monoclinic HfZr2Ti3N6 (space group Cm, no. 8), (001)-plane biaxial strain: +1.5% by r2SCAN -> average DOS within approximately ±0.4 eV of the Fermi level 0.382 states/eV per atom, strain-induced change in total energy 8.316 meV/atom, average of the two in-plane principal stresses (tension taken as positive) 8.258 GPa
orthorhombic ordered Mg0.5Hg0.25Zn0.25O (space group Imm2, no. 44) by MACE-MPA-0 (machine-learned potential) -> ΔEf -1.8 eV/atom
tetragonal PbSn4Te5 (space group I4/mmm, no. 139) by r2SCAN -> atomic volume 33 Å^3/atom
GaAl2As3 (space group P3m1), +2% biaxial strain in the (11-20) plane by PET-OMAD-S (machine-learned potential) -> strain-induced change in total energy 7.627 meV/atom, average of the two in-plane principal stresses (tension taken as positive) 2.629 GPa
tetragonal Ba2RuTaO6 (space group P4/mmm, no. 123), (001)-plane biaxial strain: +1.2% by PBEsol -> perpendicular strain ε⊥ along the (001) normal -0.574 %
orthorhombic ordered Ge0.5Si0.5O2 (space group Cmmm, no. 65), -2.4% strain applied along the [100] axis by PBE -> lowest zone-center optical phonon frequency (negative if imaginary) 177.6 cm^-1, average ε∞ 3.920
Zr2WVO8 (space group Cmmm) by SevenNet-l3i5 (machine-learned potential) (remark: without LO-TO splitting) -> highest-frequency Γ mode without LO–TO splitting 788 cm^-1
orthorhombic Fe2PtNi5 (space group Cmmm, no. 65) by EAM (force field) -> atomic volume 11 Å^3/atom
orthorhombic Co2Pd (space group Cmcm, no. 63), in the ferromagnetic phase by LDA (remark: doubtful: it includes the strain energy of another functional's geometry) -> ΔEf 0.1 eV/atom
orthorhombic Ba2La2Mn4O11 (space group Cmmm, no. 65) by r2SCAN -> magnetic moment 0.8 μB per atom
rhombohedral ordered Sn0.1Si0.4Ge0.5 (space group R3m, no. 160) by PET-OMAD-S (machine-learned potential) -> ΔEf 0.0 eV/atom
hexagonal ruthenium diselenide (space group P6_3/mmc, no. 194) by LDA -> average DOS within approximately ±0.2 eV of the Fermi level 0.953 states/eV per atom, total energy with respect to the pyrite-type structure 379.7 meV/atom
Mn2AuAl (space group Pmmm), +0.75% biaxial strain in the (001) plane by PBEsol -> lattice parameter along the a axis 2.823 Å, b lattice parameter 3.731 Å, cell parameter along the c axis 5.393 Å, ρ_calc 9.760 g/cm^3, mean distance to the closest neighbouring atom 2.634 Å, minimum first-shell coordination distance d_min of Au 2.696 Å
α-lanthanum metaborate, (001)-plane biaxial strain: +1.2% by PET-OMAD-S (machine-learned potential) -> strain-induced change in total energy 0.748 meV/atom, average of the two in-plane principal stresses (tension taken as positive) 0.958 GPa
tetragonal antimony(III,V) oxide (space group I4_1/amd, no. 141) by HSE06 -> calculated band gap 0.0 eV [experimental value: SbO2 (Pna21): band gap 3.26 eV (powder, UV-vis absorption at room temperature)]
trigonal Au2CuInSn (space group P3m1, no. 156) by PET-OMAD-S (machine-learned potential) -> K0 91 GPa
BeHg2Zn (space group P21), -0.5% uniaxial strain along [001] by PBEsol -> lattice parameter along the a axis 4.714 Å, b lattice parameter 4.820 Å, cell parameter along the c axis 6.331 Å, ρ_calc 11.15 g/cm^3, mean distance to the closest neighbouring atom 2.431 Å, minimum first-shell coordination distance d_min of Be 2.362 Å
orthorhombic MgAg2 (space group Immm, no. 71), -1.5% strain applied along the [001] axis by PET-MAD-S 1.6 (machine-learned potential) (remark: without LO-TO splitting) -> highest-frequency Γ mode without LO–TO splitting 218 cm^-1
tetragonal ordered InP0.5As0.5 (space group P-4m2, no. 115), (110)-plane biaxial strain: +1.6% by GFN1-xTB (tight binding) -> atomic volume 28 Å^3/atom
trigonal Ge3BrI5 (space group P3m1, no. 156) by LDA -> C33 26.98 GPa, C44 6.55 GPa, isotropic Poisson ratio (VRH) 0.282
rhombohedral strontium titanium oxide (space group R3m, no. 160) by PBEsol -> atomic volume 12 Å^3/atom [experimental value: SrTiO3 (Pm-3m): volume 11.85 Å³/atom (diffraction)]
orthorhombic ordered Sc0.5In0.5ZrN2 (space group Cmmm, no. 65) by PET-OMat-S (machine-learned potential) (remark: without LO-TO splitting) -> highest-frequency Γ mode without LO–TO splitting 516 cm^-1
trigonal TiYAl2O6 (space group P-3m1, no. 164), +6.75% shear, axes [1-100] and [0001] by PBE (remark: doubtful: the average over energy may be far from the value at the Fermi level itself, and can even change the other way) -> average DOS within approximately ±0.2 eV of the Fermi level 0.256 states/eV per atom
monoclinic AuFeTe2 (space group Cm, no. 8) by PBEsol -> magnetic moment 0.0 μB per atom
Cu2InGaSe4 (space group I-42m), +1.5% uniaxial strain along [001] by AM05 -> atomic volume 24 Å^3/atom
monoclinic ordered MoAs0.75P0.25 (space group C2, no. 5) by LDA -> average DOS within approximately ±0.2 eV of the Fermi level 0.657 states/eV per atom
WMoO6 (space group P21), -3% biaxial strain in the (001) plane, other dimensions held by r2SCAN -> mean distance to the closest neighbouring atom 1.777 Å, minimum first-shell coordination distance d_min of W 1.784 Å, d_max from W to its first coordination shell 2.049 Å
hexagonal CaZnGeSb2 (space group P-6m2, no. 187) by PET-MAD-S 1.6 (machine-learned potential) -> atomic volume 29 Å^3/atom
MoTeSe (space group P3m1) by LDA -> mean Fermi velocity ⟨vF⟩ 2.874 10⁵ m/s
trigonal InAl2BP4 (space group P3m1, no. 156), +1.5% strain applied along the [0001] axis by optB88-vdW -> lowest zone-center optical phonon frequency (negative if imaginary) 57.37 cm^-1
rutile hafnium dioxide by PET-OMat-S (machine-learned potential) -> atomic volume 13 Å^3/atom [experimental value: HfO2 (P21/c): volume 11.53 Å³/atom (diffraction)]
rhombohedral Ca2NI (space group R-3m, no. 166) by PBE -> lowest zone-center optical phonon frequency (negative if imaginary) 76.43 cm^-1